Calculated properties

HMoNTi(112̄0) slab [R3m, No. 160], t_film = 4.4 Å by PET-OMat-S (machine-learned potential) -> surface energy 2.15 J/m2
zirconium titanate (ZrTiO₄) [P2/c, No. 13], (001) surface, t_film = 10.3 Å by PBE -> electron affinity 3.86 eV
wurtzite zinc oxide(101̄0) slab [P6₃mc, No. 186], t_film = 11.2 Å by PBE -> ionization potential 5.78 eV [experimental value: ionisation energy 8 eV ((10-10) face)]
magnesium titanate (MgTiO₃) [C2/m, No. 12] by MACE-MPA-0 (machine-learned potential) -> volume 10.8 Å³/atom [experimental value: MgTiO3 (R-3): volume 10.26 Å³/atom (diffraction)]
HfTaPtSe6 [Cm], sheet, 1 layer by PBE+D3(BJ) -> theoretical band gap 0.00 eV
GeBiSbS4 [R3m], neutral Cu interstitial, 28-atom cell, from the pure elements by rVV10 -> formation energy 0.54 eV
graphite (carbon) [P6₃/mmc, No. 194], 2D form, 2L by r2SCAN+rVV10 -> work function 4.33 eV [experimental value: C (monolayer graphene, P63/mmc): work function 4.62 eV (monolayer, photoemission low kinetic energy cutoff)]
SnSi7 [P-43m], neutral Sn-on-Si antisite (next to 4 Si), 32-atom cell by PW91 -> theoretical widest gap near the Fermi level 0.200 eV, theoretical gap between filled and empty levels 0.200 eV
SSeSn₂ [Pmc2₁, No. 26], 2D form, 3L by HSE06@PBE (remark: doubtful) -> ionization potential 4.74 eV
GaIn₃Te₄ [P1̄, No. 2] by PBEsol -> lowest optical phonon at the zone centre (negative if imaginary) 55.66 cm⁻¹
zinc-blende indium phosphide(110) slab [F4̄3m, No. 216], t_film = 16.7 Å by PBEsol -> electron affinity 4.21 eV [experimental value: electron affinity 4.4 eV ((110) face, derived from the photoelectric threshold)]
CoNi₃Si₈ [Cmmm, No. 65], neutral V_Ni (site 1 of 2), 24-site supercell, all Δμ = 0 relative to the elemental phases by PBEsol -> formation energy 2.63 eV
CdMgS₅Zn₃(112̄0) slab [R3m, No. 160], t_film = 3.9 Å by PBEsol -> surface energy 0.40 J/m2
GeO₄Si(010) slab [P2₁/c, No. 14], t_film = 6.6 Å by PBE -> theoretical band gap 2.89 eV
monoclinic ZrO2 [P21/c], (100) surface, 10.1 Å film by PBE0@PBE -> ionization potential 8.82 eV
B1 scandium phosphide, Zr_Sc, 6.25% Zr doping by PBEsol -> density of states within about 0.4 eV of the Fermi level 0.154 states/eV per atom